Computed values

Te2Ti (space group R3m), freestanding sheet, 4 layers by PBE+SOC (remark: doubtful) → E_vac − E_F 5.14 eV [measured: Te2Ti (1T-CdI2 type, P-3m1): work function = 5.5 eV ((001) face, very-low-energy electron diffraction)]
ordered GaSe0.75S0.25 (space group Cm) by r2SCAN+D3(BJ) (remark: doubtful) → m_e* 0.39 m_0
ClPPbTa (space group P3m1), freestanding sheet, 3 layers by rSCAN → DOS near E_F (about ±0.2 eV) 0.332 states/eV per atom
rhombohedral Bi2Te3 (space group R-3m) by r2SCAN+D4 → m_e* 0.13 m_0 [measured: electron mass = 0.58 m_e (tetradymite, density-of-states)]
ordered Sn0.5Si0.5O2 (space group Pc) by DFT-r2SCAN → m_e* 0.62 m_0
hcp Ru, neutral Va_Ru, 36-atom cell by DFT-r2SCAN → DOS near E_F (about ±0.4 eV) 0.846 states/eV per atom
IIn (space group Cmcm), freestanding sheet, 1 layer by DFT-r2SCAN → VBM depth below vacuum 5.07 eV
BLi3S3 (space group Pnma), Ge_B, 1 in 4 by DFT (LDA) (remark: doubtful: it includes the strain energy of another functional's geometry) → ΔE_sub 1.25 eV
ferroelectric orthorhombic HfO2, (100) facet, 7.8 Å film by HSE06@PBE → E_vac − E_CBM 2.64 eV [measured: HfO2 (phase not stated): electron affinity = 2.7 eV]
Sr4InBi (space group P4mm) by DFT-r2SCAN → a-axis lattice constant 5.269 angstrom, c-axis length 8.872 angstrom, ρ 4.545 g/cm^3, mean nearest-neighbour distance 3.389 angstrom, mean bond length at the Sr site for 12-fold coordination 3.930 angstrom
half-Heusler LiMgP (space group F-43m), Se_P, 1 in 16 by PET-OMat-S (machine-learned potential) → ΔE_sub -0.71 eV
GaHfLi (space group P-6m2), (11-20) facet, 11.0 Å film by DFT-r2SCAN → E_vac − E_F 4.04 eV
Br3CsZn (space group P63/mmc) by DFT-PBE → volume 34.0 A^3/atom
Ag (space group R-3m), (0001) facet, 14.6 Å film by rev-vdW-DF2 → DOS near E_F (about ±0.2 eV) 0.297 states/eV per atom
CsI3 (space group Pnma), (001) facet, 10.5 Å film by DFT-PBE → E_vac − E_CBM 4.12 eV
CSi3 (space group P2/m) by revTPSS → DOS near E_F (about ±0.4 eV) 0.162 states/eV per atom
GeNiTi half-Heusler by DFT-PBE → calculated band-gap energy 0.68 eV
KRbCrF6 (space group F-43m) by DFT-HSE06 → largest atomic spin magnetic moment 2.062 μB
Y2ScInAlN5 (space group Imm2) by DFT-PBEsol → volume 12.3 A^3/atom
Mo2W5 (space group Fmmm) by DFT-r2SCAN → a-axis lattice constant 3.161 angstrom, lattice parameter b 4.479 angstrom, c-axis length 31.32 angstrom, ρ 16.65 g/cm^3, mean nearest-neighbour distance 2.736 angstrom, min. internuclear distance 2.730 angstrom
alpha-SnO (space group P4/nmm) by DFT (LDA) → volume 16.9 A^3/atom [measured: volume = 17.46 Å³/atom (diffraction)]
MoReS4 (space group Cm) by DFT-PBEsol → DOS near E_F (about ±0.2 eV) 0.432 states/eV per atom
As2In6NPSb2 (space group P1) by DFT-PBE → formation enthalpy -0.06 eV/atom
ordered Mg0.25Cd0.75O (space group Pm-3m) by PBE+D3(BJ) (remark: doubtful) → Voigt–Reuss–Hill shear modulus 64.08 GPa, Hill-averaged Young's modulus 166.9 GPa, Poisson's ratio from the Hill-averaged bulk and shear moduli 0.302, v_L (polycrystal) 5.680 km s⁻¹, transverse elastic wave velocity in the polycrystal 3.026 km s⁻¹, Debye temperature from elastic constants 432.3 K
C15 LaRu2 (space group Fd-3m), Pt substituting for Ru, 1 in 16 by DFT-r2SCAN → DOS near E_F (about ±0.4 eV) 1.222 states/eV per atom
B2 CuSc (space group Pm-3m), Ta_Sc, 1 in 16 by DFT-PBE → DOS near E_F (about ±0.4 eV) 0.870 states/eV per atom
In2TeSe (space group P63mc), Pb substituting for In (next to 1 In and 3 Te), 1 in 16 by r2SCAN+D3(BJ) → a-axis lattice constant 4.188 angstrom, c-axis length 17.52 angstrom, ⟨d⟩ from the doped site to its 4 NNs 2.969 angstrom, ΔV_atom/V_atom 0.823 %
BiSbSe2Te, freestanding sheet by HSE06@PBE → calculated max. energy gap near E_F 1.352 eV, calculated occupied-unoccupied gap 1.352 eV
As3Br3Sb4 (space group P-1) by PBE+D3(BJ) → DOS near E_F (about ±0.4 eV) 0.203 states/eV per atom
TiGeO4 (space group Cmmm), (010) surface, 16.3 Å film by vdW-DF-cx → VBM depth below vacuum 7.72 eV
2H-S2Sn, under +1% of biaxial strain in the (0001) plane by HSE06@PBE → calculated max. energy gap near E_F 2.051 eV, calculated occupied-unoccupied gap 2.051 eV [measured: unstrained S2Sn (P-3m1): band gap = 2.28 eV (single crystal, 300 K, indirect, XPS and IPES)]
AlAs2In4Sb3 (space group R3m) by DFT-PBE → a-axis lattice constant 4.510 angstrom, c-axis length 55.22 angstrom, ρ 5.129 g/cm^3, mean nearest-neighbour distance 2.708 angstrom, min. internuclear distance 2.672 angstrom